Calculated properties

cyanobenzene (Pc); GW (G0W0@HSE06); calculated band gap: 6.45 eV
Fe5Ni6Al (Immm), uniaxially strained by +0.75% along [001]; DFT-PBEsol; calculated band gap: 0.00 eV
W3Ru4Ti (I4/mmm), on the lattice of Nb3Ru4Ti; DFT (r2SCAN); calculated band gap: 0.00 eV
parkerite-type Pd3Bi2Se2, uniaxially strained by +1.5% along [001]; BLYP; calculated band gap: 0.00 eV; vs experimental value: unstrained Pd3Bi2Se2 (C2/m): band gap 0 eV (a metal, no gap)
Rh3Ni4 (C2/m); DFT-PBEsol; calculated band gap: 0.00 eV
Ti3MoCo2Si3 (Amm2), biaxially strained by +1% in the (001) plane; hybrid DFT (HSE06); calculated band gap: 0.00 eV
MnPd (P4/mmm), uniaxially strained by +1.5% along [001]; DFT (LDA); calculated band gap: 0.00 eV
Tl2Ni3Se4 (Fmmm); HSE12; calculated band gap: 1.23 eV
Ag2SiO3 (P212121), +1.5% biaxial strain in the (001) plane, other dimensions held; hybrid DFT (HSE06); calculated band gap: 2.06 eV
GaAl2B2P5 (R3m); evGW0@r²SCAN; calculated band gap: 1.66 eV
FeIrAs (P-62m); PBEsol+SOC; calculated band gap: 0.00 eV
ordered Cs0.5K0.5CaSb (P4mm); TPSS; calculated band gap: 1.60 eV